First-principles data

According to optB88-vdW, the neutral zinc vacancy (V_Zn) (6-fold site) in MgZn₂WO₆ (R3) (supercell size: 40 atoms, reference: pure elements) (remark: doubtful: it includes the strain energy of another functional's geometry) has a defect formation energy of 5.05 eV.

According to PET-OMat-S (machine-learned potential), the Ni₂Se₃ (0001) surface (R-3c) (7.8 Å slab) has a surface formation energy of 0.13 J m-2.

According to PBEsol, the neutral zinc vacancy (V_Zn) (next to 4 Te) in CdZn₃Se₂Te₂ (Pmm2) (supercell size: 32 atoms, reference: pure elements) has a defect formation energy of 2.11 eV.

According to PBEsol, the BaAg₂Te₂ (010) surface (Pnma) (6.9 Å slab) has an ionisation energy of 4.07 eV.

According to GFN1-xTB (tight binding), TiMoS2Se2 (P3m1) (remark: doubtful: it relaxed to a cell whose proportions differ from the given one's by over 8%) has a mean density of states in a window of roughly ±0.4 eV centred on EF of 0.557 states/eV per atom.

According to HISS+SOC, WNiAl (Cmmm) has a mean density of states in a window of roughly ±0.2 eV centred on EF of 0.347 states/eV per atom.

At the PBEsol+DMFT level, Mn₅Si₃ (P6₃/mcm) shows a largest persistent d-electron local moment in the paramagnet of 0.953 μ_B and a largest equal-time local magnetic moment of any d shell of 2.159 μ_B.

At the r2SCAN level, Li₃Ba₂NbN₄ (C2/c) shows an a-axis lattice constant of 11.25 Å, a b lattice parameter of 5.653 Å and a c of 11.05 Å. Measurements on Li3Ba2NbN4 (C2/c) find a = 11.296, b = 5.673, c = 11.347 Å (single crystal, 296 K, single-crystal X-ray diffraction, on the paper's own axes).

At the HSE06+D3(BJ) level, iodine substituting for bromine (I_Br) in YbOBr (P4/nmm) (1 out of 8) (remark: 4f levels left out) shows a calculated HOMO-LUMO gap of 5.168 eV.

At the PET-MAD-S 1.6 (machine-learned potential) level, ZrAu₂Ga (Fm-3m) shows a volume per atom of 18.2 Å³ per atom.

According to r2SCAN, the neutral antimony vacancy (V_Sb) (next to 10 Hf) in Hf₁₀PtSb₅ (C2) (supercell size: 32 atoms, reference: pure elements) has a defect formation energy of 4.12 eV.

According to HSEsol, the orthorhombic perovskite CaTiO₃ (001) surface (8.0 Å slab) has a calculated smallest valence-to-conduction band gap at the same k-point of 3.706 eV. Measurements on bulk CaTiO3 (orthorhombic perovskite, Pnma) find a smallest direct gap of 3.5 eV (Gamma-Gamma, approximate).

According to N12, the (110) surface of Sn2SSe2Te (Imm2) (5.4 Å film) has a mean density of states in a window of roughly ±0.2 eV centred on EF of 0.195 states/eV per atom.

According to r2SCAN, the neutral hydrogen vacancy (V_H) (1-fold site) in K₃PdH₅ (P4/mbm) (simulation box of 36 atoms) has a net spin magnetization integrated over the cell of 1 μ_B and a largest single-site spin moment (m_max) of 0.179 μ_B.

According to PBEsol, the Co₅PdNi₆ (010) surface (Cmmm) (15.7 Å slab) has a net spin moment of 1.11 μB per atom.

According to HSE06, the neutral oxygen vacancy (V_O) (site 1 of 3) in Hf₃ZrO₈ (C2/m) (simulation box of 36 atoms) has a calculated largest spacing between adjacent energy levels near the Fermi level of 3.161 eV and a calculated HOMO-LUMO gap of 1.944 eV.

According to r2SCAN, neutral antisite zirconium on the yttrium sublattice (Zr_Y) in Y₂ScZr₃N₆ (C2/m) (simulation box of 36 atoms) has a mean outward relaxation of the nearest neighbours around the defect of -0.059 Å and a largest displacement magnitude among host-lattice atoms of 0.066 Å.

According to HSE06, a sheet of ZrSnS4 (Pmn21) (1 layer) has an ionisation energy of 7.28 eV.

At the PET-OMAD-S (machine-learned potential) level, Hf₆HgPb₂ (P-62m) (remark: doubtful: it relaxed to a cell whose proportions differ from the given one's by over 8%) shows a bulk modulus B of 111 GPa.

According to PBEsol, a neutral O vacancy (next to 2 Al) in Ba2AlNbO6 (P4/mmm) (40-atom cell) (remark: doubtful: the moment doesn't fit the electron count, so bands are partly filled on this k-mesh) has a net spin magnetization integrated over the cell of 0.769 μ_B and a largest single-site spin moment (m_max) of 0.099 μ_B.

According to PET-OMAD-S (machine-learned potential), a neutral Zn-on-Ir antisite in IrPdZnSn (I-4m2) (32-atom cell, from the pure elements) has a defect formation energy of 0.82 eV.

At the r2SCAN level, the neutral cobalt vacancy (V_Co) (site 1 of 5) in Co₇Ni₅ (Pmm2) (simulation box of 36 atoms) shows a mean density of states in a window of roughly ±0.4 eV centred on EF of 0.978 states/eV per atom, a spin polarization ratio near the Fermi energy of -73.92 %, a net spin magnetization integrated over the cell of 46.84 μ_B and a largest single-site spin moment (m_max) of 1.932 μ_B.

At the r2SCAN level, Yb₂PdPt₅ (I4/mmm) shows a bulk modulus B of 173 GPa.

At the r²SCAN+rVV10 level, the neutral molybdenum vacancy (Vac_Mo) in VWMoMn (F-43m) (simulation box of 32 atoms) (remark: doubtful: the moment doesn't fit the electron count, so bands are partly filled on this k-mesh) shows a net spin magnetization integrated over the cell of 1.075 μ_B and a largest single-site spin moment (m_max) of 1.803 μ_B.

According to r²SCAN+SOC, the Pu (100) surface (Fddd) (9.6 Å slab) has an electron work function of 3.16 eV.

According to r2SCAN, Zr₂CrZn (P4/mmm) (remark: doubtful: a missing or small moment may come from starting with too little spin, or none) has a formation enthalpy of 0.01 eV per atom.

At the PBEsol level, the (110) surface of CrRu5Si4 (P4/mmm) (8.2 Å film) (remark: not the ground state) shows an electron work function of 4.94 eV.

According to HSE06, the (110) surface of NiAu2Zn3 (P4/mmm) (8.5 Å film) (remark: doubtful) has a mean density of states in a window of roughly ±0.2 eV centred on EF of 0.299 states/eV per atom.

According to r2SCAN, MgZn₃S₂Te₂ (Pm) has a volume per atom of 24.6 Å³ per atom.

At the PBEsol level, WTiC₂ (P31m) (remark: without LO-TO splitting) shows a highest-frequency Γ mode without LO–TO splitting of 816 cm⁻¹.

At the HSE06 level, silicon substituting for boron (Si_B) in Al₆BAs₇ (R3m) (1 out of 4) shows a calculated largest spacing between adjacent energy levels near the Fermi level of 0.486 eV and a calculated HOMO-LUMO gap of 0.000 eV.

At the r²SCAN+SOC level, tellurium substituting for antimony (Te_Sb) (site 2 of 2) in Y₅ScSb₆ (C2/m) (1 out of 18) (remark: doubtful: it includes the strain energy of another functional's geometry) shows an energy of substitution of -0.75 eV.